Computed values

HSE06 hybrid DFT run on LaInCu2O4 (space group P-3m1, No. 164) finished: volume = 16 Å³/atom
r2SCAN meta-GGA run on RuCuBi2O6 (space group R3) (remark: not the ground state; doubtful) finished: volume = 13 Å³/atom
HSE06 hybrid DFT run on Ga3BN3As (space group P3m1, No. 156) finished: volume = 13 Å³/atom
PET-MAD-S 1.6 (machine-learned potential) run on Mg4CdTe5 (space group R3m) finished: volume = 34 Å³/atom
r2SCAN meta-GGA run on cuprous oxide (space group Cmcm, No. 63) finished: volume = 13 Å³/atom; vs observed: Cu2O (Pn-3m): volume 12.96 Å³/atom (diffraction)
PET-OMat-S (machine-learned potential) run on indium monosulfide (space group Pnnm, No. 58), (100) plane strained biaxially by -0.5% finished: volume = 27 Å³/atom; vs observed: unstrained InS (Pnnm): volume 23.29 Å³/atom (diffraction)
r2SCAN+SOC run on ZrTa2Al4 (space group I4/mmm, No. 139) finished: volume = 17 Å³/atom
rVV10 run on KLi2As (space group Pmmn) finished: volume = 23 Å³/atom
PET-MAD-S 1.6 (machine-learned potential) run on AlB2-type TiB2 (space group P6/mmm), +1.2% biaxial strain in the (10-10) plane finished: volume = 9 Å³/atom; vs observed: unstrained TiB2 (P6/mmm): volume 8.59 Å³/atom (diffraction)
PBEsol+D3(BJ) run on AlBP2 (space group P3m1, No. 156), at a pressure of 2.5 GPa finished: volume = 15 Å³/atom
r2SCAN meta-GGA run on Fe3GaSi2 (space group P6/mmm, No. 191) finished: volume = 13 Å³/atom
DFT (PBEsol) run on NaAlAsH (space group P63mc, No. 186), at a pressure of 12 GPa finished: volume = 15 Å³/atom
WC run on La2InGa (space group P4/mmm, No. 123) finished: volume = 28 Å³/atom
DFT-LDA run on InAl3P3As (space group Pm, No. 6) finished: volume = 22 Å³/atom
MS-PBEl run on Ge3Si5 (space group R3m, No. 160) finished: volume = 21 Å³/atom
r2SCAN+D3(BJ)-ATM run on BeCdSeTe (space group Pmm2, No. 25) finished: volume = 25 Å³/atom